Formula; Symmetry; Case; Theory; Remark; Volume [Å³/atom]; experimental value
intermetallic ScTiZr6Cu4; #107; (001) biaxial strain, ε = -2.4%; HSE; -; 18.5; -
SiGeCl4; #31; (100) biaxial strain, ε = +2%; rVV10; -; 29.1; -
Al2PBi; I-42d; -; r²SCAN; -; 25.6; -
NaBeSb; P63/mmc; -; GGA-PBEsol; -; 22.6; volume = 23.10 Å³/atom (diffraction)
Hf2Si; I4/mcm; -; BEEF-vdW; -; 18.7; -
D019 WIr3; -; -; r2SCAN-L; -; 14.7; volume = 14.35 Å³/atom (diffraction)
YMo2B6 (yttrium molybdenum boride); #191; -; GGA-PBEsol; -; 9.4; -
NaLi2AgHfS4; #111; -; r²SCAN; -; 24.5; -
MnCo5P (manganese cobalt phosphide); #123; -; GGA-PBEsol; -; 10.5; -
Y2SiMoO8; #82; -; r2SCAN+D3(BJ)-ATM; -; 11.5; -
intermetallic Fe7Al2; #164; -; MEAM (force field); -; 12.0; -
intermetallic NiCu2Ag; #10; -; r²SCAN; doubtful; 12.7; -
ZrSnTi2Te8; C2/m; -; DFT-LDA; -; 28.1; -
HfTiNi2Ge2 (hafnium titanium nickel germanide); #160; -; PET-OMat-S (machine-learned potential); -; 15.9; -
WAlO4; C2/m; -; GGA-PBEsol; -; 9.9; volume = 9.78 Å³/atom (diffraction)
YAgSeS; #156; (0001) biaxial strain, ε = +0.5%; MS-B86bl; -; 25.2; -